First-principles data

Within LDA, 2H-WSe$_2$ ((0001) in-plane biaxial strain of -2.4%) is found to have a theoretical direct gap E$_g$,dir of 1.623 eV. Experimentally, unstrained WSe2 (P63/mmc) has a smallest direct gap of 1.62 eV (300 K, piezoreflectance).
A 2D slab of hafnium zirconium sulfide HfZrS$_4$ (+2% in-plane uniaxial strain perpendicular to the shortest lattice vector) was studied in GLLB-SC, where its theoretical direct gap E$_g$,dir equals 2.434 eV.
AlB3N4 (Imm2) (at 1 GPa) was studied in GFN1-xTB (tight binding), where its theoretical direct gap E$_g$,dir equals 1.327 eV.
Sn$_3$GeO$_8$ (C2/m) ((001) in-plane biaxial strain of +3%) was studied in HSE06@PBE, where its theoretical direct gap E$_g$,dir equals 2.262 eV.
the titanium zirconium sulfide TiZrS$_4$ (P3m1) (ε_[11$\bar{2}$0] = +0.75%, uniaxial) was studied in GW (G₀W₀@PBE), where its theoretical direct gap E$_g$,dir equals 1.436 eV.
Within GGA-PBE, a sheet of TaReS4 is found to have a theoretical direct gap E$_g$,dir of 1.580 eV.
the strontium zirconium hafnium oxide Sr$_2$ZrHfO$_6$ (P4/mmm) was studied in HSE06@PBE, where its theoretical direct gap E$_g$,dir equals 5.377 eV.
Within GW (G₀W₀@PBE), the indium aluminum gallium oxide In$_2$AlGaO$_6$ (R3) ((0001) in-plane biaxial strain of -3%) is found to have a theoretical direct gap E$_g$,dir of 3.744 eV.
Within PW91, a sheet of PtSSe (+1% biaxial strain in its plane) is found to have a theoretical direct gap E$_g$,dir of 1.585 eV.
the tungsten molybdenum sulfide WMo$_3$S$_8$ (P$\bar{6}$m2) ((0001) in-plane biaxial strain of +1%) was studied in LDA, where its theoretical direct gap E$_g$,dir equals 1.470 eV.
Within GGA-PBE, the sodium tantalum niobium oxide Na$_2$TaNbO$_6$ (Fm$\bar{3}$m) is found to have a theoretical direct gap E$_g$,dir of 1.917 eV.
CdMgSSe (R3m) was studied in HSE06, where its theoretical direct gap E$_g$,dir equals 2.378 eV.
the tungsten molybdenum selenide W$_3$MoSe$_8$ (Pmm2) was studied in rev-vdW-DF2, where its theoretical direct gap E$_g$,dir equals 1.102 eV.
Within HSE06, Ba$_2$H$_3$NO$_6$ (P$\bar{6}$2m) (using the Sr$_2$H$_3$NO$_6$ cell parameters) is found to have a theoretical direct gap E$_g$,dir of 3.724 eV.
Within B3PW91, 1T-SnSe2 (P-3m1) (+1% uniaxial strain along [1-100]) is found to have a theoretical direct gap E$_g$,dir of 1.736 eV. In the lab, unstrained SnSe2 (CdI2 type, P-3m1) shows a smallest direct gap of 1.97 eV (single crystal, 77 K, allowed direct transitions, optical absorption edge).
CsGeBr$_3$ (Pm$\bar{3}$m) (using the CsSnBr$_3$ cell parameters) was studied in HSE06, where its theoretical direct gap E$_g$,dir equals 1.834 eV.
Within LDA, GeBi$_4$Te$_7$ (P$\bar{3}$m1) is found to have a theoretical direct gap E$_g$,dir of 0.377 eV. Measurements on it find a band gap of 0.21 eV (electrical resistivity).
Cd$_4$Te$_3$Se (P$\bar{4}$3m) was studied in LDA, where its theoretical direct gap E$_g$,dir equals 0.471 eV.
Within HSE06@PBE, a 2D slab of bismuth chloride BiCl$_3$ (biaxial strain ε$_∥$ = +1.2%) is found to have a theoretical direct gap E$_g$,dir of 4.269 eV.
the indium fluoride InF$_3$ (Pm$\bar{3}$m) ((110) in-plane biaxial strain of -2%) was studied in LDA, where its theoretical direct gap E$_g$,dir equals 4.271 eV. In experiments on unstrained InF3 (R-3c), the band gap is 8.2 eV.
BePb3S3Se (R3m) was studied in HSE06, where its theoretical direct gap E$_g$,dir equals 1.711 eV.
Within GW (G₀W₀@PBEsol), BVO$_4$ (I$\bar{4}$) (at 2 gigapascals) is found to have a theoretical direct gap E$_g$,dir of 5.373 eV.
Within B3LYP, FeSb$_2$S$_4$ (Pnma) (at 9 gigapascals) (remark: doubtful: the step to a band edge, which was taken from another method's bands, may not hold here) is found to have a theoretical direct gap E$_g$,dir of 1.861 eV.
Within GW (G₀W₀@PBE), Al$_3$PAs$_2$ (P3m1) is found to have a theoretical direct gap E$_g$,dir of 2.799 eV.